CV2 in P-3m1, neutral vacancy on the C sublattice (v_C), cell size N_atoms = 27 | WC | mean density of states in a window of roughly ±0.4 eV centred on EF: 0.734 states/eV per atom
In2GaN3 in Cmc2_1 | LDA | atomic volume: 14 Å³/atom
Mg2PCl(11-20) slab in P3m1, 7.9 Å thick film | HSE06@PBE | conduction band minimum below the vacuum level: 3.2 eV
rock-salt NaBr in Fm-3m, (110) surface, 8.4 Å film | HSE06 | computed minimum direct energy gap: 4.878 eV [experimental value: bulk NaBr (Fm-3m): band gap = 7.1 eV]
Sc3AlGa4S12 in R3 | LDA (remark: doubtful: it includes the strain energy of another functional's geometry) | energy of mixing ΔE_mix (reference states: ScGaS3 and AlGaS3, both in space group R3c): 4.891 meV/atom
TaCo2Ag in P4/mmm | MACE-MPA-0 (machine-learned potential) | elastic stiffness constant C44: 119.8 GPa
CdGePAs(11-20) slab in R3m, 6.2 Å thick film | SevenNet-l3i5 (machine-learned potential) | surface energy γ: 0.3 J m⁻²
2H-AlP(11-20) slab, 9.7 Å thick film | GGA-PBEsol | avg. NN distance rNN: 2.339 Å | separation of the film's two opposite outermost atomic planes: 8.067 Å | minimum nearest-neighbour distance: 2.302 Å
ZrSn2S6, atomically thin sheet | GGA-PBEsol | ionization potential (IP): 6.8 eV
In2Ga2SbP3 in Cmm2 | PBE+D3 | E_f: -0.2 eV atom⁻¹
thortveitite-type In2Si2O7(1 1 0) slab, 15.6 Å thick film | HSE06@PBE | conduction band minimum below the vacuum level: 4.5 eV
NiPt(11-20) slab in R-3m, 5.4 Å thick film | GGA-PBE | mean density of states in a window of roughly ±0.2 eV centred on EF: 1.857 states/eV per atom | spin polarisation of the electronic states near the Fermi level: -70.72 % | maximum local spin moment: 0.921 μ_B